When Zr5Sn3Ge in #193 is calculated with PBE, the magnetic moment is 0.0 μB/atom.
When Ta3AlC2 (P63/mmc) is measured, the volume is 13.32 Å³/atom (293 K, diffraction). When Ta3AlC2 in #194 is calculated with r²SCAN, the average volume per atom is 13 Å3/atom.
When cubic perovskite KMgCl3 is calculated with r²SCAN, the magnetic moment is 0.0 μB/atom.
When TlRh2SbO6 in R-3 (temperature: 300) is calculated with Boltzmann equation in PET-MAD, on a structure that the potential relaxed and DFT didn't, the relative coherence contribution to the lattice thermal conductivity at room temperature (BTE, machine-learned potential) is 2 %, the four-phonon scattering fraction for heat-carrying phonons at room temperature (BTE, MLIP) is 10 % and the phonon MFP at 50% of cumulative κL at room temperature from the Boltzmann transport equation with an MLIP is 31.1 nm.
When BaSrSn in #62 is calculated with HSE06, the calculated energy band gap is 0.5 eV.
When Tl2Cu2HfTe4 in #21 is calculated with DD-r2SCANH with spin-orbit coupling, the offset of the lowest direct gap above the band gap computed with DD-r²SCANH is 0.29 eV.
We ran PBEsol on AgUF6 in #84 and found that its highest magnetic moment on any atom is 0.85 Bohr magnetons and its saturation magnetic polarisation Js is 0.00 T.
In experiments on NbBe2 (Fd-3m), the density is 5.279 g/cm³ (X-ray density). When C15 NbBe2 is calculated with PBE, the D_calc is 5.29 g/cm^3, the cohesive energy is 5.00 eV per atom and the density of states at the Fermi level is 0.57 per eV per atom.